Simulation summary

According to r2SCAN, orthorhombic chromium(II) orthosilicate (#70) has a modulus of rigidity (G) of 69 GPa and a modulus of elasticity of 173 GPa. At the DD-r2SCANH with spin-orbit coupling level, cubic Cu4(SO4)Te (#198) shows a theoretical band gap of 1.51 eV. At the r2SCAN+rVV10 level, rhombohedral Rb4MgCl6 (#167) shows an incompressibility of 20 GPa. At the r2SCAN level, monoclinic Tb2MgTiO6 (#14) shows a phonon thermal conductivity κ_ph in the direction where it is highest, from the Boltzmann equation with r2SCAN at 300 K of 5.62 W/(m·K). At the HSEsol level, tetragonal NaZn2InTe4 (#82) shows a total magnetic moment per atom of 0.00 μB/atom. According to r2SCAN, the (100) facet of monoclinic InAsTe3 (#14) has a surface energy of 0.06 J m-2. At the r2SCAN level, the (10-12) surface of Nb4AlC3 (P63/mmc) shows a surface energy of 2.34 J m-2. According to r2SCAN+U, alpha-Mg2V2O7 (P21/c) has a modulus of rigidity (G) of 57 GPa and a modulus of elasticity of 143 GPa. According to r2SCAN with the gap of HSE06, with independent particles, bixbyite In2O3 (Ia-3) has an extinction coefficient κ of the film at a wavelength of 248 nm of 0.38 and a Re(ñ) of the film at 248 nm of 2.16. According to r2SCAN, tetragonal BaMgIn3 (#119) has a total magnetic moment per atom of 0.00 μB/atom. At the r2SCAN level, cubic Ti8CN7 (#225) shows a mean atomic volume of 9.6 Å3/atom. At the the Boltzmann equation for a metal (r2SCAN, scaled by Ziman's formula, with PBEsol's spin-orbit correction) level, trigonal Y3P2Te (#164) shows a phonon contribution to the electrical resistivity at 77 K (Ziman formula) of 2.44 μΩ-cm. At the r2SCAN level, CaYZn4 (Immm) shows a root mean square Fermi velocity of 5.92 10⁵ m/s, an unscreened plasma frequency along a of 5.06 eV, a plasma frequency along the b axis of 4.74 eV and an intraband plasma frequency for c-axis polarisation of 4.18 eV. According to r2SCAN, MAX-phase Ti2GaC has a current spin polarisation (positive for majority spin) of 0.00 %, a minimum plasma frequency over all directions of 1.96 eV, a largest principal plasma frequency of 4.54 eV, a resistivity–mean free path product of 16.8 10⁻¹⁶ Ω m², a ρλ along the best axis of 12.6 10⁻¹⁶ Ω m² and a ρλ figure of merit along the least favorable axis of 52.1 10⁻¹⁶ Ω m². At the r2SCAN level, tetragonal Zn5Te4S (#82) shows a crystallographic density D_x of 5.44 g cm⁻³, an energy above the convex hull of competing phases of 23 meV atom⁻¹ and a cohesive energy (E_coh) of 2.57 eV per atom. According to r2SCAN, Ti2Si (I4/mcm) has a current spin polarisation (positive for majority spin) of 0.00 %, a minimum plasma frequency over all directions of 2.56 eV, a largest principal plasma frequency of 3.88 eV, a resistivity–mean free path product of 20.0 10⁻¹⁶ Ω m², a ρλ along the best axis of 13.0 10⁻¹⁶ Ω m² and a ρλ figure of merit along the least favorable axis of 27.5 10⁻¹⁶ Ω m². At the r2SCAN level, the (01-12) facet of rhombohedral SrHgS2 (#166) shows a surface energy of 0.25 J m-2. At the HSEsol, of the electrons alone, at long wavelengths level, Ga2GeSe (I-42d) shows a linear birefringence of 0.075 and a refractive index (RI) of 3.382. According to r2SCAN with the coupling to phonons, hexagonal Ho3N2Se (#194) has a linear specific heat coefficient γ_el (r2SCAN, incl. any SOC correction) of 3.26 mJ/(mol K²). At the r2SCAN level, Ca4ZnO5 (I4) shows a formation energy per atom of -2.84 eV per atom. According to r2SCAN+rVV10, the (001) facet of tetragonal MgZnS2 (#115) has a surface energy of 0.85 J m-2. According to G0W0 from r2SCAN, triclinic WAs14O24 (#1) has an onset of fast impact ionization (II) by conduction electrons in one-shot GW of 8.97 eV, a theoretical G₀W₀ QP energy gap taken as input to the ionization rates of 6.37 eV, an onset of fast hole impact ionization (II) in one-shot GW of 9.3 eV and a G0W0 electron lifetime at 15 eV above the CBM of 1.30 fs. At the r2SCAN, Reuss's bound at 300 K level, rhombohedral LiTaTeO6 (#146) shows a Reuss bulk modulus K_R at 300 K (r2SCAN) of 115.8 GPa. At the r2SCAN+rVV10 level, trigonal NiHfCl6 (#163) shows a formation energy per atom of -1.78 eV per atom. According to r2SCAN+rVV10, tetragonal AgCu2TaTe4 (#82) (no spin) has a formation energy per atom of -0.07 eV per atom. At the r2SCAN+rVV10 level, tetragonal Ag2InGaSe4 (#82) shows a theoretical smallest valence-to-conduction band separation at the same k-point of 0.58 eV. Experiment gives AgGa0.5In0.5Se2 (alloy, I-42d) a band gap of 1.4 eV (optical transmission edge). At the r2SCAN level, orthorhombic GdCrB4 (#55) (remark: the magnetic order is undecided) shows a highest magnetic moment on any atom of 6.95 Bohr magnetons, a magnetization of 0.00 T, an absolute DOS spin polarization at E_F of 0.00 % and a ferromagnetic stabilization energy relative to the lowest competing magnetic order of -126 meV per magnetic atom. At the PBEsol level, the (105) facet of tetragonal Pd4Cu3Al2 (#139) shows a work function φ of 4.76 eV. At the r2SCAN level, cubic cadmium peroxide shows a mean atomic volume of 12.5 Å3/atom. At the HSE06 level, hexagonal Mg3SiO5 (#186) shows a theoretical band gap of 3.58 eV. At the r2SCAN+rVV10 level, orthorhombic Au3PTe4 (#31) shows a mean atomic volume of 28.8 Å3/atom. At the r2SCAN level, monoclinic Fe3NiAs4 (#6) shows a highest magnetic moment on any atom of 2.16 Bohr magnetons, a magnetization of 0.19 T and an absolute DOS spin polarization at E_F of 55 %.